First-principles data

WSeS (tungsten sulfoselenide) (P-6m2), Cl-on-S substitution, 1 out of 8 / LDA (remark: doubtful: it includes the strain energy of another functional's geometry) / substitution energy E_sub 1.49 eV
TiPd₂Au₄ (C2/m) / mBEEF (remark: doubtful: it includes the strain energy of another functional's geometry) / E_f -0.40 eV/atom
Cd₂Zn₄STe₄Se (Cm) / HSE06 / V/N 28.3 Å³/atom
Zr₃Ti₃Ge₂Si (P31m), neutral Ti vacancy, supercell size: 27 atoms, reference: pure elements / r2SCAN+D3(BJ)-ATM / E_form 3.30 eV
(100)-oriented Sn₂SiGe₃ surface (I-4m2), 6.3 Å layer with hydrogen surface passivation / GGA-PBEsol / CBM depth below vacuum 3.67 eV
CsTlZn2Sb2 (P-3m1), (11-20) surface, 6.8 Å film / HISS / theoretical smallest valence-to-conduction band gap at the same k-point 0.995 eV
EuGaGe (P6₃/mmc), neutral Ga vacancy, supercell size: 36 atoms, reference: pure elements / GGA-PBEsol / E_form 0.96 eV
ordered Mg₀.₂₅Cd₀.₅Zn₀.₂₅Se (P3m1), P-on-Se substitution (next to 3 Mg and 1 Zn), 1 out of 16 / WC (remark: doubtful: the moment doesn't fit the electron count, so bands are partly filled on this k-mesh) / theoretical max. energy gap near E_F 0.778 eV / theoretical energy gap between occupied and unoccupied states 0.000 eV
AlVO4 (F-43m), Ge substituting for Al, 1 in 8 / r2SCAN+rVV10 / M_tot per cell 1 μB / maximum spin magnetic moment on a single atom 0.198 μB
AgMnTiS₄ (Imma), Cu-on-Ag substitution, 1 out of 4 / r²SCAN / average DOS within approximately ±0.4 eV of the Fermi level 0.340 states/eV per atom / M_tot per cell 0.005 μB / maximum spin magnetic moment on a single atom 3.598 μB
Ba4BiTeO (P21/m), neutral Bi vacancy, 28-atom cell / HSE06 / average DOS within approximately ±0.4 eV of the Fermi level 0.634 states/eV per atom
BeCd4Te5 (Imm2), neutral Te vacancy (next to 1 Be), 30-atom cell / evGW0@r2SCAN / theoretical max. energy gap near E_F 1.959 eV / theoretical energy gap between occupied and unoccupied states 1.959 eV
CaPb₄Te₄Se (I4/m) / PET-OMat-S (machine-learned potential) / Debye temperature derived from elastic moduli 171.4 K
CaTlSCl (R3m), two-dimensional structure, 2-layer slab / r2SCAN+rVV10 (remark: doubtful) / IP 7.18 eV
(11-20)-oriented Y₂CN₂O₂ surface (P-3m1), t_film = 3.7 Å / optB86b-vdW / IP 5.34 eV
CsPbBr₃ (cesium lead bromide) (Cmcm) / r²SCAN / incompressibility 17 GPa; vs experiment: CsPbBr3 (orthorhombic perovskite, Pnma): bulk modulus 17.5 GPa (300 K, high-pressure synchrotron powder XRD)